MgRu$_{2}$O$_{6}$ (P-31m, #162) | DFT (r2SCAN) | formation energy: -1.48 eV/atom
NaGdTiO4 (Pbcm) | DFT (r2SCAN) | formation energy: -3.22 eV/atom
Hf$_{6}$FeGa$_{2}$(11-21) surface (P-62m, #189) | DFT (r2SCAN) | surface energy: 1.93 J/m2
scandium(110) surface (Fm-3m, #225) | DFT (r2SCAN) | work function: 3.26 eV [experiment: Sc (hcp, P63/mmc): work function = 3.5 eV]
Ra$_{2}$Pb(AsO$_{4}$)$_{2}$(10-11) surface (R-3m, #166) | DFT (r2SCAN) | surface energy: 0.39 J/m2
La$_{2}$Cu$_{2}$Ag(111) surface (Cmmm, #65) | DFT (r2SCAN) | surface energy: 0.95 J/m2
Rh2VSn (I4/mmm) | DFT (r2SCAN) | volume: 15.3 Å³/atom [experiment: volume = 15.04 Å³/atom (diffraction)]
Pt2B (Pnnm) | DFT (r2SCAN) | formation energy: -0.28 eV/atom
PbGa$_{8}$Si$_{7}$O$_{28}$ (P1, #1) | DFT (r2SCAN) | formation energy: -2.38 eV/atom
Sc3Te (Cmcm), (130) surface | DFT (r2SCAN) | surface energy: 0.97 J/m2
MgTa$_{2}$N$_{4}$ (Cmcm, #63) | G0W0@r²SCAN (with r²SCAN's spin-orbit coupling added) | theoretical least direct gap by G0W0 with spin-orbit coupling: 1.80 eV | theoretical excess of the least direct gap over the band gap by G0W0 with spin-orbit coupling: 0.55 eV
strontium peroxide (Immm, #71) | DFT (r2SCAN) | electronic permittivity by r2SCAN: 2.97